When U3Pt2Si4 (P-62m) is calculated with r²SCAN (remark: the magnetic order is undecided), the largest atomic moment is 2.33 μB, the magnetisation is 0.18 T, the size of the spin polarisation at Fermi level is 23 % and the lead of parallel spins over the best other order is -16 meV per magnetic atom.
We ran GGA-PBE on ordered Cs0.5Rb0.5Cl (Fm-3m, cubic) and found that its formation energy is -1.94 eV per atom.
When MgHfP2 (R-3m) is calculated with HSE, the density is 5.88 g/cm³ and the energy above competing phases is 32 meV/atom.
We ran r2SCAN+U on tetragonal perovskite CaMnO3 and found that its calculated band gap is 1.10 eV. When CaMnO3 (Pnma) is measured, the optical gap is 1.55 eV (at room temperature, from the onset of optical conductivity).
We ran r2SCAN+rVV10 on MgNiBr4 (magnesium nickel bromide) (R-3m, rhombohedral) (remark: the magnetic order is undecided) and found that its largest atomic moment is 1.55 μB, its magnetisation is 0.16 T and its lead of parallel spins over the best other order is 0.0 meV per magnetic atom.
When TaF5 (I4/m) is calculated with r2SCAN+U, the volume is 14.1 Å³ per atom. As measured, TaF5 (C2/m) has a volume of 14.23 Å³/atom (diffraction).
When Sm2NiIrO6 (P21/c) is calculated with HSE (remark: 4f moments left out), the net magnetic moment is 0.30 μB per atom.
When graphite monofluoride (CF) is calculated with HSE, the calculated least direct gap is 4.69 eV.
We ran r²SCAN on C2KO6Ru (R-3, rhombohedral) and found that its volume is 12.3 Å³ per atom.
When Cl2O5Sc2Sr3 (I4/mmm, tetragonal) is calculated with HSE, the calculated band gap is 5.80 eV.
We ran r2SCAN+U on CaPrCoO4 (calcium praseodymium cobalt oxide) (I4mm, tetragonal) and found that its density is 6.03 g/cm³ and its energy above competing phases is 21 meV/atom.
We ran r²SCAN on Lu2PaS4 (lutetium protactinium sulfide) (P2/m, monoclinic) and found that its volume is 22.9 Å³ per atom.
We ran r2SCAN+U on Tl2CrCl5 (thallium chromium chloride) (P4/mmm, tetragonal) and found that its formation energy is -1.29 eV per atom.
When TiV2RuP4 (titanium vanadium ruthenium phosphide) (P21212, orthorhombic) is calculated with r²SCAN, the volume is 14.3 Å³ per atom.
We ran r²SCAN on SrPt2ZnGa (I4mm) and found that its density is 10.26 g/cm³, its cohesive energy is 4.26 eV/atom and its states at Fermi level is 0.53 per eV per atom.
We ran r²SCAN on intermetallic Mg3Ag (Pm-3m, cubic) and found that its density is 3.79 g/cm³, its cohesive energy is 2.08 eV/atom and its states at Fermi level is 0.33 per eV per atom.
We ran HSE on M-YTaO4 (C2/c) and found that its calculated band gap is 5.74 eV. When YTaO4 (C2/c) is measured, the optical gap is 5.0 eV (single crystal, absorption edge from Tauc plots of polarized transmittance).
When intermetallic TiZn3Ga2 (P4/nmm, tetragonal) is calculated with r²SCAN, the density is 7.19 g/cm³, the cohesive energy is 2.71 eV/atom and the states at Fermi level is 0.30 per eV per atom.
When BaPa2O6 (barium protactinium oxide) (I4/mmm, tetragonal) is calculated with r²SCAN, the static dielectric constant is 28.3.
When Ru5IrSi4 (ruthenium iridium silicide) (P4mm, tetragonal) (without spin polarization) is calculated with GGA-PBE, the shear modulus is 124 GPa and the Young's modulus is 321 GPa.
When TlLaBr6 (R3) is calculated with r2SCAN+rVV10, the density is 4.89 g/cm³, the energy above competing phases is 78 meV/atom and the cohesive energy is 3.29 eV/atom.
When Ag2Cu2O3 (silver copper oxide) (I41/amd, tetragonal) is calculated with GGA-PBE, the volume is 13.8 Å³ per atom. Experimentally, it has a volume of 13.22 Å³/atom (diffraction).
When BaF6Ge (P42/mcm, tetragonal) is calculated with r²SCAN, the calculated band gap is 7.22 eV.
When CuCl2 (copper chloride) (Cc, monoclinic) is calculated with r²SCAN, the net magnetic moment is 0.00 μB per atom.
When ClCrF2 (I41/amd, tetragonal) is calculated with r2SCAN+U, the density is 2.75 g/cm³ and the energy above competing phases is 33 meV/atom.
When La2CuCrO6 (lanthanum copper chromium oxide) (R-3, rhombohedral) is calculated with r2SCAN+rVV10, the net magnetic moment is 0.10 μB per atom.
When CaTmNiGe3 (calcium thulium nickel germanide) (P6/mmm, hexagonal) is calculated with r²SCAN, the density is 6.76 g/cm³, the energy above competing phases is 20 meV/atom and the states at Fermi level is 0.32 per eV per atom.
When intermetallic CaIn2Sn (P4/mmm, tetragonal) is calculated with r²SCAN, the density is 6.19 g/cm³, the energy above competing phases is 39 meV/atom, the cohesive energy is 2.94 eV/atom and the states at Fermi level is 0.44 per eV per atom.
We ran r2SCANh on LiBaTaSe4 (lithium barium tantalum selenide) (P2/m, monoclinic) and found that its calculated least direct gap is 0.73 eV, its density is 5.40 g/cm³ and its energy above competing phases is 136 meV/atom.
When ZrCl3 (zirconium chloride) (Cmcm, orthorhombic) is calculated with r2SCAN+D4, the largest atomic moment is 0.54 μB and the magnetisation is 0.12 T.
When OsOF2 (Cmc21) is calculated with r2SCAN+rVV10, the net magnetic moment is 0.00 μB per atom.
When CdCl2P4Si4 (P312, trigonal) is calculated with r2SCAN+rVV10, the volume is 22.3 Å³ per atom.